According to r²SCAN, cubic perovskite BaRuO3 in Pm-3m has a largest atomic moment of 1.20 μB, a magnetisation of 0.39 T and a size of the spin polarisation at Fermi level of 60 %. As measured, it has a saturation moment per atom of 0.16 μB (3C cubic perovskite). According to r2SCAN+rVV10, monoclinic Br3 Hg1 I1 K2 in P21 has a shear modulus of 5 GPa and a Young's modulus of 13 GPa. According to r²SCAN, Ba4Nb2O9 in P-3m1 has a formation energy of -3.12 eV/atom. According to r²SCAN, tetragonal Fe6 N1 Rh2 in I4/mmm has a volume of 12.1 Å³/atom. At the r2SCAN+rVV10 level, monoclinic Cr1 H4 N2 in C2/c shows a net magnetic moment of 0.00 μB/atom. According to r²SCAN, NaTiTaO5 in P21/m has a formation energy of -2.99 eV/atom. According to r2SCAN+D4, NH4HPCl3 in P-1 (element: Cl) has a field gradient Vzz at Cl of 26.59 10²¹ V/m², an asymmetry η of the gradient at Cl of 0.15, a quadrupole coupling of ³⁵Cl of 52.53 MHz and a quadrupole resonance frequency of ³⁵Cl of 26.36 MHz. According to r2SCAN+U, tetragonal F12 Mn3 Rb4 in I41/amd has a volume of 16.0 Å³/atom. According to r²SCAN, tetragonal C1 Mo2 Pr1 Si2 in P4/mmm has a volume of 16.2 Å³/atom. In experiments on it, the volume is 16.01 Å³/atom (295 K, diffraction). At the r2SCAN+rVV10 level, rhombohedral Pb1 Se1 in R-3c shows a density of 7.79 g/cm³, an energy above competing phases of 115 meV/atom and a cohesive energy of 3.46 eV/atom. Measurements on Pb1 Se1 (Fm-3m) find a density of 8.15 g/cm³ (300 K) and a cohesive energy of 523 kJ/mol (heats of formation). According to r²SCAN, monoclinic C4 Fe1 Gd2 Mn1 in Pm (remark: the magnetic order is undecided) has a net magnetic moment of 1.24 μB/atom. According to r²SCAN, cubic H1 Rh1 in Fm-3m has a net magnetic moment of 0.36 μB/atom. According to r2SCAN+rVV10, rhombohedral Bi2 Se1 Te5 Y2 in R-3m has a theoretical band gap of 0.52 eV. At the r²SCAN level, MnV2O6 in P42/mnm shows a volume of 9.6 Å³/atom. In experiments on MnV2O6 (C2/m), the volume is 11.39 Å³/atom (diffraction). According to r2SCAN+U, cubic Cr1 F7 Li4 in F-43m has a volume of 11.6 Å³/atom. According to GGA-PBE, orthorhombic Cu1 Mo1 S4 Ta1 in Pmma has a density of 6.58 g/cm³, an energy above competing phases of 68 meV/atom and a cohesive energy of 5.11 eV/atom. According to GGA-PBE, Ti2O2(BO3) in C2/c has a net magnetic moment of 0.12 μB/atom. According to G₀W₀@r2SCAN, ZnSc2S4 thiospinel has a least direct gap by G0W0 from r2SCAN of 2.05 eV and an excess of the least direct gap over the band gap by G0W0 from r2SCAN of 0.00 eV. Measurements on ZnSc2S4 (Fd-3m) find a band gap of 2.07 eV (powder, diffuse reflectance). At the r²SCAN level, AgLuAu2Cl6 in P-1 shows a theoretical band gap of 2.56 eV. At the r2SCAN+rVV10 level, Rb2Ra2V3F12 in P-3m1 (remark: the magnetic order is undecided) shows a net magnetic moment of 0.00 μB/atom. According to r2SCAN0, cubic Al1 F6 Li1 Na2 in Fm-3m has a formation energy of -3.50 eV/atom. According to r2SCANh, monoclinic Cl4 Na1 Y1 in P2/c has a volume of 27.4 Å³/atom. According to HSE, orthorhombic Ag3 P1 S4 in Pmn21 has a theoretical band gap of 2.32 eV. Measurements on it find a band gap of 2.43 eV (powder, diffuse reflectance). According to r2SCAN+D4, hexagonal N1 O2 in P63mc has a formation energy of -0.10 eV/atom.